Simulation summary

MACE-MPA-0 (machine-learned potential) predicts that monoclinic W3MoSi8 [#10] has an atomic volume of 13.5 Å^3/atom.

SevenNet-0 (machine-learned potential) gives orthorhombic Zr3AlN [#63] an atomic volume of 17.7 Å^3/atom.

DFT-LDA gives CsKWF6 [F-43m] an atomic volume of 16.9 Å^3/atom.

PBE+D3(BJ) predicts that trigonal NbWS2Se2 [#156] (-1.6% (0001) biaxial strain) has an atomic volume of 18.7 Å^3/atom.

PBE+rVV10L gives rhombohedral Bi5Sb3 [#160] an atomic volume of 34.1 Å^3/atom.

DFT (PBE) gives In2Ga2AlN5 [Imm2] an atomic volume of 13.1 Å^3/atom.

r2SCAN meta-GGA predicts that trigonal TiHf2C2N [#156] has an atomic volume of 11.5 Å^3/atom.

PET-OMAD-S (machine-learned potential) gives GaSc5N6 [Amm2] (-0.5% biaxial strain in the (001) plane) an atomic volume of 12.7 Å^3/atom.

As measured, HFeO2 (Cmc21) at ambient pressure has a volume of 9.31 Å³/atom (diffraction). DFT (PBEsol) gives triclinic HFeO2 [#2] (pressurized to 2 GPa) an atomic volume of 8.5 Å^3/atom.

DFT (PBE) gives trigonal HfSi4C5 [#156] an atomic volume of 11.7 Å^3/atom.

DFT-LDA gives Ti3NbC4 [P-43m] (+2% uniaxial strain along [110]) an atomic volume of 12.8 Å^3/atom.

DFT-LDA predicts that rhombohedral ScVC2 [#166] (+1.5% (0001) biaxial strain) has an atomic volume of 10.2 Å^3/atom.

DFT (PBEsol) predicts that BaSrZr2O6 [Fm-3m] (-0.8% biaxial strain in the (111) plane) has an atomic volume of 14.3 Å^3/atom.

DFT (PBE) gives trigonal ZrNb2V3N6 [#156] (uniaxial [0001] strain of +1%) an atomic volume of 10.0 Å^3/atom.

MEAM (force field) predicts that Co3Cu [I4/mmm] has an atomic volume of 11.4 Å^3/atom.

MACE-MPA-0 (machine-learned potential) gives Fe2CoPt [Pmm2] (+1.6% biaxial strain in the (001) plane) an atomic volume of 13.0 Å^3/atom.